First-principles data

Q: What does GGA-PBEsol give for cubic MgAl (space group Fd-3m, cubic)?
A: The V/N is 19.1 Å^3/atom.

Task: estimate the PET-OMat-S (machine-learned potential) result for cubic Ge3N4 (space group I-43d, cubic).
Answer: V/N 11.6 Å^3/atom

Q: What does GGA-PBE give for tetragonal Ba2Bi (space group I4/mmm, tetragonal) (+2% biaxial strain in the (001) plane)?
A: The V/N is 47.9 Å^3/atom.

Experimentally, unstrained PdSe (P42/mbc) has a volume of 19.50 Å³/atom (153 K, diffraction).
Task: estimate the GGA-PBE result for tetragonal PdSe (space group P42/m, tetragonal) (+3% biaxial strain in the (001) plane).
Answer: V/N 21.1 Å^3/atom

As measured, LuTaO4 (P2/c) has a volume of 11.92 Å³/atom (diffraction).
Q: What does GGA-PBEsol give for tetragonal LuTaO4 (space group P-4m2, tetragonal)?
A: The V/N is 11.0 Å^3/atom.

Q: What does GGA-PBEsol give for TiBiMn2O6 (space group R3)?
A: The V/N is 11.5 Å^3/atom.

Q: What does GGA-PBE give for Zr3TiO6Se2 (space group Pm)?
A: The V/N is 15.5 Å^3/atom.

Task: estimate the rVV10 result for rhombohedral ScGeSbTe4 (space group R3m, rhombohedral).
Answer: V/N 31.4 Å^3/atom

Q: What does GGA-PBEsol give for rhombohedral CaCeFe2O6 (space group R32, rhombohedral) (at 4 GPa)?
A: The V/N is 10.4 Å^3/atom.

Q: What does GGA-PBE give for tetragonal ordered Al0.5In0.5 (space group P4/mmm, tetragonal) (+4.5% uniaxial strain along [001])?
A: The V/N is 22.4 Å^3/atom.

Task: estimate the PET-MAD-S 1.6 (machine-learned potential) result for trigonal ordered In0.5Al0.5P (space group P3m1, trigonal) (+1% biaxial strain in the (11-20) plane).
Answer: V/N 23.3 Å^3/atom

Q: What does MACE-MPA-0 (machine-learned potential) give for IrNi2Cu (space group Cmcm)?
A: The V/N is 12.2 Å^3/atom.